Calculated properties

When GeSi₃ (#31) (-0.75% (001) biaxial strain) is calculated with PBEsol, the lattice parameter a is 3.852 angstrom, the b is 7.708 angstrom, the unit-cell edge length c is 5.510 angstrom, the crystallographic density D_x is 3.184 g/cm3, the mean nearest-neighbour (NN) spacing is 2.354 angstrom and the d_min(Ge–first shell) is 2.383 angstrom.
When La2CuAl (P4/mmm) (-0.5% uniaxial strain along [001]) is calculated with PBEsol, the DOS near E_F (about ±0.2 eV) is 0.879 states/eV per atom and the average v_F is 3.188 10⁵ m/s.
We ran SevenNet-0 (machine-learned potential) on TiSe (Pnma) (+0.8% uniaxial strain along [100]) and found that its average volume per atom is 17.6 A^3/atom. Experimentally, unstrained TiSe (Pnma) has a volume of 17.56 Å³/atom (diffraction).
When BiCl3 (P-3) is calculated with PET-OMat-S+D3(BJ) (machine-learned potential), the average volume per atom is 33.7 A^3/atom. Experiment gives BiCl3 (Pna21) a volume of 27.58 Å³/atom (diffraction).
When CdZn3S2Te2 (P-4m2) is calculated with r²SCAN (remark: doubtful: it includes the strain energy of another functional's geometry), the ΔH_f is -0.68 eV atom⁻¹.
When spinel cadmium thiochromite (antiferromagnetic order between adjacent (001) planes) is calculated with PBEsol+U, the max. atomic spin moment m_s is 3.087 μ_B. When CdCr2S4 (normal cubic spinel, Fd-3m) is measured, the ordered moment is 3 μB (single crystal, for Cr, 2 K, SQUID magnetometry).
When Cs₂Cd₂Cl₃I₃ (#115) is calculated with HSE06@PBE, the calculated direct band gap is 1.658 eV.
When magnesium silicon nitride (MgSiN₂) (#187) (lattice parameters set to MgGeN₂ values) is calculated with MS2, the calculated VBM–CBM gap is 0.00 eV. Experiment gives unstrained MgSiN2 (Pna21) a band gap of 5.6 eV (X-ray emission and absorption).
We ran PBEsol on Mg₂GeO₂Se₂ (#8) and found that its d_min(Mg–first shell) is 1.915 angstrom and its maximum first-shell bond length around magnesium is 2.147 angstrom.
We ran PBE on Al₃PAsSb (#156) (uniaxial [112̄0] strain of -1%) (remark: without LO-TO splitting) and found that its maximum zone-center phonon frequency (no LO-TO splitting) is 417 1/cm.
We ran SevenNet-0 (machine-learned potential) on epsilon-FeSi (P213) (-3% uniaxial strain along [001], other dimensions held) and found that its energy difference ΔE with respect to the unstrained lattice is 8.239 meV per atom and its axial stress under uniaxial loading (tensile positive) is -8.761 GPa.
When FePt₂Ni₉ (#123) is calculated with PBEsol, the average volume per atom is 11.3 A^3/atom.
We ran PET-OMat-S+D3(BJ) (machine-learned potential) on an atomically thin sheet of InGaSSe (strained -1.5% along both in-plane axes) (remark: without LO-TO splitting) and found that its maximum zone-center phonon frequency (no LO-TO splitting) is 309 1/cm.
We ran PBEsol on CoPt₂Ni (#65) and found that its DOS near E_F (about ±0.2 eV) is 1.309 states/eV per atom, its average v_F is 2.920 10⁵ m/s, its spin polarization ratio near the Fermi energy is -63.56 % and its max. atomic spin moment m_s is 1.933 μ_B.
When LiIn (Fd-3m) is calculated with LDA (remark: doubtful), the DOS near E_F (about ±0.2 eV) is 0.166 states/eV per atom.
We ran r²SCAN on 4H-copper (uniaxial [112̄0] strain of +1.5%) and found that its density of states at the Fermi energy is 0.295 states/eV per atom, its average v_F is 10.16 10⁵ m/s, its energy difference ΔE with respect to the unstrained lattice is 0.992 meV per atom and its axial stress under uniaxial loading (tensile positive) is 1.904 GPa.
When ScGaAlN₃ (#107) is calculated with PBE, the crystallographic density D_x is 5.067 g/cm3, the mean nearest-neighbour (NN) spacing is 2.045 angstrom, the lattice parameter a is 3.076 angstrom, the unit-cell edge length c is 12.72 angstrom and the mean distance d_avg of the 6 nearest atoms from the Ga site is 2.160 angstrom.
We ran PET-OMAD-S (machine-learned potential) on KMgYN₂ (#115) (pressurized to 3 GPa) and found that its average volume per atom is 19.8 A^3/atom.
When Rb₆BiAs (#123) (pressurized to 4.5 GPa) is calculated with PBE, the (V − V_0)/V_0 is -22.08 %.
When cubic strontium hafnium oxide (#221) is calculated with BLYP (remark: doubtful), the hole conductivity effective mass (directional harmonic mean) is 1.341 mₑ.
We ran PBE+D3(BJ) on ZrWS₄ (#187) (+2% (0001) biaxial strain) (remark: doubtful: the average over energy may be far from the value at the Fermi level itself, and can even change the other way) and found that its DOS near E_F (about ±0.2 eV) is 0.204 states/eV per atom.
When CuSnAl₂S₅ (#156) (pressurized to 2 GPa) is calculated with rev-vdW-DF2, the DOS near E_F (about ±0.2 eV) is 0.325 states/eV per atom.
When Ni₉Pt₂Co (#123) is calculated with r²SCAN, the magnetic moment per atom is 0.80 μ_B/atom.
When GeBi₄Te₇ (#164) is calculated with rev-vdW-DF2, the hole conductivity effective mass (directional harmonic mean) is 0.079 mₑ.
We ran GFN1-xTB (tight binding) on wurtzite GaN (P63mc) (+3% biaxial strain in the (0001) plane) and found that its energy difference ΔE with respect to the unstrained lattice is 14.63 meV per atom and its mean biaxial stress (tension positive) is 5.707 GPa.
When Mn2PtNi5 (Cmmm) is calculated with PBE, the magnetic moment per atom is 1.16 μ_B/atom.
We ran PBE on delta-tungsten mononitride (#187) (uniaxial [11̄00] strain of +1.6%) and found that its frequency of the lowest Γ-point optical mode (negative values denote imaginary frequencies) is 441.4 1/cm.
When GaS (R3m) is calculated with PBE+D3(BJ) (remark: without LO-TO splitting), the maximum zone-center phonon frequency (no LO-TO splitting) is 368 1/cm. As measured, GaS (3-layer polytype, R3m) has a highest zone-centre phonon of 358.7 cm⁻¹ (nanostructure, Raman).
When PbSnBr4 (R-3m) is calculated with rev-vdW-DF2, the average volume per atom is 34.7 A^3/atom.
When Os₂P₂NCl (#7) (uniaxial [010] strain of -2.25%) is calculated with SevenNet-l3i5 (machine-learned potential), the average volume per atom is 14.5 A^3/atom.
We ran PBEsol on SnSiGe₂ (#156) (remark: doubtful: it includes the strain energy of another functional's geometry) and found that its ΔH_f is 0.10 eV atom⁻¹.
When Sb₃AlN₃As (#156) is calculated with PBEsol, the calculated VBM–CBM gap is 0.00 eV.